DFT results

Crystal	Space group	Case	expt.	Theory	Volume V calculated within the local density approximation (LDA) [Å3/atom]	Energy of formation ΔE_f (DFT-LDA) [eV/atom]
Li2AuSb	No. 216	compare: elements	volume 16.71 Å³/atom (diffraction)	DFT (LDA)	16.62	-0.587